Simulation summary

orthorhombic LiSb2 in Cmcm, no. 63 by PET-OMat-S (machine-learned potential) (remark: without LO-TO splitting) → highest-frequency Γ mode without LO–TO splitting 290 cm^-1
monoclinic Pd2Ni2GeSi3 in Pm, no. 6 by PET-OMat-S (machine-learned potential) (remark: without LO-TO splitting) → highest-frequency Γ mode without LO–TO splitting 362 cm^-1
rhombohedral GeSn2C2 in R3m, no. 160 by PET-OMAD-S (machine-learned potential) (remark: without LO-TO splitting) → highest-frequency Γ mode without LO–TO splitting 766 cm^-1
trigonal H2NiO2 in P-3m1, no. 164 by LDA+U (remark: without LO-TO splitting) → highest-frequency Γ mode without LO–TO splitting 3516 cm^-1; vs lab value: highest zone-centre phonon = 3634 cm⁻¹ (powder, FTIR spectroscopy)
trigonal HfZrS2Se2 in P-3m1, no. 164, (0001) plane strained biaxially by +2% by PBE+D3(BJ) (remark: without LO-TO splitting) → highest-frequency Γ mode without LO–TO splitting 306 cm^-1
B20 CoSi, (001) plane strained biaxially by +1% by PBE (remark: without LO-TO splitting) → highest-frequency Γ mode without LO–TO splitting 419 cm^-1; vs lab value: unstrained CoSi (P213): highest zone-centre phonon = 420 cm⁻¹ (single crystal, infrared reflectivity)
trigonal ordered Sn0.375Ge0.375Si0.25 in P3m1, no. 156 by PBEsol (remark: without LO-TO splitting) → highest-frequency Γ mode without LO–TO splitting 434 cm^-1
orthorhombic ordered Zr0.5Ti0.5Si in Cmmm, no. 65 by PBEsol (remark: without LO-TO splitting) → highest-frequency Γ mode without LO–TO splitting 352 cm^-1
ordered Sn0.5Ge0.5Se2, sheet by PBE (remark: without LO-TO splitting) → highest-frequency Γ mode without LO–TO splitting 273 cm^-1
1T-SnSe2 in P-3m1, no. 164, external pressure of 6 GPa by PBE+D3(BJ) (remark: without LO-TO splitting) → highest-frequency Γ mode without LO–TO splitting 244 cm^-1
tetragonal LuSi2TaO8 in I-4m2, no. 119 by LDA (remark: without LO-TO splitting) → highest-frequency Γ mode without LO–TO splitting 1073 cm^-1
tetragonal KLaAu4O8 in I-4, no. 82 by MACE-MPA-0+D3(BJ) (machine-learned potential) (remark: without LO-TO splitting) → highest-frequency Γ mode without LO–TO splitting 601 cm^-1
orthorhombic Mg2Cd2S3Se in Cmmm, no. 65, (010) plane strained biaxially by -2% by PBEsol+D3(BJ) (remark: without LO-TO splitting) → highest-frequency Γ mode without LO–TO splitting 339 cm^-1
rhombohedral Cd2Sn2C3 in R3m, no. 160 by SevenNet-l3i5 (machine-learned potential) (remark: without LO-TO splitting) → highest-frequency Γ mode without LO–TO splitting 544 cm^-1
cubic LaAlO3 in Pm-3m, +2.25% biaxial strain in the (001) plane, other dimensions held by MACE-MPA-0+D3(BJ) (machine-learned potential) (remark: without LO-TO splitting) → highest-frequency Γ mode without LO–TO splitting 637 cm^-1
SiGe in P1 by GFN1-xTB (tight binding) (remark: without LO-TO splitting) → highest-frequency Γ mode without LO–TO splitting 369 cm^-1; vs lab value: Si0.5Ge0.5 (diamond-type random alloy, Fd-3m): highest zone-centre phonon = 490 cm⁻¹ (film, 300 K, Raman scattering)
hexagonal ordered Sn0.25Ge0.75 in P63mc, no. 186 by PBEsol (remark: without LO-TO splitting) → highest-frequency Γ mode without LO–TO splitting 257 cm^-1
TiMo in Cmmm by PET-OMat-S (machine-learned potential) (remark: without LO-TO splitting) → highest-frequency Γ mode without LO–TO splitting 221 cm^-1
cubic AgBr in Fm-3m, no. 225, same cell size and shape as AgCl by PBE (remark: without LO-TO splitting) → highest-frequency Γ mode without LO–TO splitting 110 cm^-1; vs lab value: unstrained AgBr (Fm-3m): highest zone-centre phonon = 85 cm⁻¹ (25 K, far-infrared reflection)
OsAl2 in I4/mmm, +0.8% biaxial strain in the (001) plane by PBE (remark: without LO-TO splitting) → highest-frequency Γ mode without LO–TO splitting 453 cm^-1
cubic KMoIn2F6 in Fm-3m, no. 225 by MACE-MPA-0 (machine-learned potential) (remark: without LO-TO splitting) → highest-frequency Γ mode without LO–TO splitting 508 cm^-1
rhombohedral NaTaSe3 in R3c, no. 161 by LDA (remark: without LO-TO splitting) → highest-frequency Γ mode without LO–TO splitting 287 cm^-1
tetragonal YLaSb2Te2 in P4mm, no. 99 by MACE-MPA-0 (machine-learned potential) (remark: without LO-TO splitting) → highest-frequency Γ mode without LO–TO splitting 131 cm^-1
ScAlN2 in P4/mmm by PBEsol (remark: without LO-TO splitting) → highest-frequency Γ mode without LO–TO splitting 630 cm^-1